DFT results

We ran DFT (PBEsol) on a slab cut parallel to the (100) plane of Ni8Nb (thickness ≈ 11 Å, indexed as {110} in the underlying cubic cell, Pd substituted for the outermost Ni) and found that its calculated band gap E_g is 0.0 eV. When BiSrBaF2(100) surface in I4mm (film 6.2 angstroms in thickness) is calculated with r2SCAN meta-GGA (remark: doubtful: it includes the strain energy of another functional's geometry), the surface energy σ is 0.6 J/m2. We ran r2SCAN meta-GGA on Fe_Mg (4-fold site) in magnesium boron nitride in P6_3/mmc (1/18 substitution) and found that its cell length a is 3.529 Å, its unit-cell edge length c is 15.96 Å, its ⟨d_NN⟩ (dopant site, 4-fold coordination) is 2.095 Å and its volumetric strain based on volume per atom is -0.306 %. We ran r2SCAN meta-GGA on V_Ti^0 (site 2 of 2) in Ti3NbO8 in Immm (36-atom simulation cell) and found that its density of electronic states g(E) within roughly 0.4 eV on either side of the Fermi level is 0.263 states/eV per atom. We ran r2SCAN meta-GGA on a neutral Al-on-As antisite in Al3P2As in P-4m2 (48-atom cell, from the pure elements) and found that its E_form is 4.0 eV. When Lu_Ba (next to 12 Ba) in SrBa3 in P-6m2 (1/27 substitution) is calculated with DFT (PBEsol), the density of electronic states g(E) within roughly 0.4 eV on either side of the Fermi level is 1.623 states/eV per atom. We ran PET-OMAD-S (machine-learned potential) on AgCa2 in Pnma and found that its lowest q = 0 optical phonon frequency ν_opt (minus sign if imaginary) is 30.60 cm⁻¹. When Ni4Mn4Pd4CoFe3 in P2/m is calculated with PET-OMat-S (machine-learned potential), the formation energy is 0.1 eV atom⁻¹. We ran OFR2 on Fe_Si in HfCo2Si2 in I4/mmm (1/10 substitution) (remark: doubtful: it includes the strain energy of another functional's geometry) and found that its substitution energy E_sub is 2.2 eV. We ran TASK on Rh_Sn in rock salt tin monoselenide in Fm-3m (1/27 substitution) (remark: doubtful: the moment doesn't fit the electron count, so bands are partly filled on this k-mesh) and found that its M_tot per cell is 2.001 Bohr magnetons and its largest atomic spin magnetic moment is 1.439 Bohr magnetons. When Ni4Y2Ge3Si in P-4m2 is calculated with HSE12s, the density of electronic states g(E) within roughly 0.4 eV on either side of the Fermi level is 0.387 states/eV per atom. When AgMgRbTe2(100) surface in I-4m2 (film 13.4 angstroms in thickness) is calculated with HSE06 hybrid DFT (remark: doubtful: the cells may differ in a second way, such as a distortion that only some of them made, so their differences needn't come from the stated change), the calculated band gap E_g is 2.3 eV. We ran HSE06 hybrid DFT on GaRhLa in P4/nmm and found that its density of electronic states g(E) within roughly 0.2 eV on either side of the Fermi level is 0.622 states/eV per atom. We ran HSE06 hybrid DFT on a neutral Zr vacancy in HfZrGe2 in R-3m (28-atom cell) and found that its density of electronic states g(E) within roughly 0.4 eV on either side of the Fermi level is 0.290 states/eV per atom. When Cs3BP2 in C2/c is calculated with PET-OMat-S (machine-learned potential), the average volume per atom is 38 A^3/atom. In the lab, it shows a volume of 36.78 Å³/atom (diffraction). When Bi substituting for S (site 4 of 4) in WVS2Se2 in P1 (1 in 8) is calculated with r²SCAN+D3(BJ) (remark: doubtful: the cells may differ in a second way, such as a distortion that only some of them made, so their differences needn't come from the stated change), the density of electronic states g(E) within roughly 0.4 eV on either side of the Fermi level is 0.488 states/eV per atom. We ran r2SCAN meta-GGA on Au2RbPSe4(010) surface in I222 (film 12.0 angstroms in thickness) and found that its surface energy σ is 0.1 J/m2. We ran r2SCAN meta-GGA on MoW4Nb(11-20) surface in P3m1 (film 9.0 angstroms in thickness) and found that its average nearest-neighbour interatomic distance is 2.680 Å, its film thickness measured between the outermost atomic centers is 6.880 Å and its minimum atomic pair distance r_min is 2.661 Å. We ran OFR2 on NiPd3Sb8(0001) surface in R-3 (film 11.1 angstroms in thickness) and found that its WF is 4.4 eV. When Ag4TeO5(001) surface in I4/m (film 5.9 angstroms in thickness) is calculated with HSE06 hybrid DFT (remark: doubtful: this k-mesh is coarse for a metal), the VBM depth below vacuum is 5.7 eV. When V_Ge^0 (site 1 of 3) in Cr6ZrGe6 in P6/mmm (39-atom simulation cell) is calculated with HSE06 hybrid DFT, the density of electronic states g(E) within roughly 0.4 eV on either side of the Fermi level is 0.437 states/eV per atom. When Ti substituting for Cr (next to 2 Br and 4 Te) in a sheet of Cr2Te2BrI (1 in 12) is calculated with r2SCAN meta-GGA (remark: doubtful), the WF is 5.5 eV. We ran DFT (PBEsol) on a neutral Mo-on-Ta antisite in TaMoCo4Pt2 in Amm2 (32-atom cell) and found that its density of electronic states g(E) within roughly 0.4 eV on either side of the Fermi level is 0.902 states/eV per atom, its electron spin polarization in an energy window around E_F is -6.37 %, its M_tot per cell is 4.411 Bohr magnetons and its largest atomic spin magnetic moment is 0.404 Bohr magnetons. We ran DFT (PBEsol) on Hg substituting for Zn in Ti3WZn2 in P4/mmm (1 in 8) and found that its density of electronic states g(E) within roughly 0.4 eV on either side of the Fermi level is 0.866 states/eV per atom. When Mn_Sb^0 (4-fold site) in MnYbSb2 in P4/nmm (32-atom simulation cell) is calculated with DFT (PBEsol), the mean outward displacement of first-shell atoms from the defect site is -0.406 Å and the largest atomic shift in the host crystal is 0.506 Å. When V_N^0 in ZnSr3N in Pm-3m (35-atom simulation cell) is calculated with DFT (PBEsol), the density of electronic states g(E) within roughly 0.4 eV on either side of the Fermi level is 0.795 states/eV per atom. When CuCo2NbTi in Pmc2_1 is calculated with DFT (PBEsol), the formation energy is -0.2 eV atom⁻¹. When P_O (next to 1 Te) in γ-tellurium dioxide (6.25% P doping) is calculated with MS0, the M_tot per cell is 0.999 Bohr magnetons and the largest atomic spin magnetic moment is 0.361 Bohr magnetons. We ran DFT (PBEsol) on Ba_La in LaGe2TaO8 in I-4 (1/4 substitution) (remark: doubtful: the cell isn't fully relaxed) and found that its M_tot per cell is 0.333 Bohr magnetons and its largest atomic spin magnetic moment is 0.072 Bohr magnetons. When Li_Au in Ga3AuSc4 in P4/mmm (1/4 substitution) is calculated with DFT (PBEsol), the density of electronic states g(E) within roughly 0.4 eV on either side of the Fermi level is 0.636 states/eV per atom. We ran vdW-DF2 on PbZnF6(11-20) surface in R-3 (film 13.1 angstroms in thickness) (remark: doubtful: it includes the strain energy of another functional's geometry) and found that its surface energy σ is 0.6 J/m2. We ran LDA+SOC on rubidium(001) surface in I4/mmm (film 16.0 angstroms in thickness) and found that its WF is 2.3 eV. As measured, Rb (Im-3m) has a work function of 2.13 eV (mean of literature values).